DFT results

[HSEsol] tetragonal manganese(II) chromite (No. 109), under biaxial strain of +3% in the (100) plane: theoretical E_g (direct) = 3.738 eV, largest on-site spin moment = 4.477 μB [measured: unstrained MnCr2O4 (Fd-3m): band gap = 2.5 eV (single crystal, 10 K, optical conductivity onset from reflectivity)]
[PBEsol] Pr3InN (Pm-3m): unit-cell parameter a = 4.851 Å, ρ_calc = 8.023 g/cm^3, ⟨d_NN⟩ = 2.626 Å, smallest first-neighbour distance of praseodymium = 2.426 Å, first-shell Pr bond distance (max.) = 2.426 Å [measured: a = 5.01 Å (cubic)]
[PET-OMat-S (machine-learned potential)] hexagonal zinc telluride (No. 186): atomic volume = 29.5 Å³ per atom [measured: ZnTe (F-43m): volume = 28.08 Å³/atom (diffraction)]
[HSE06] orthorhombic barium zirconium titanium oxide (Ba3ZrTi2O9) (No. 25): theoretical E_g (direct) = 4.041 eV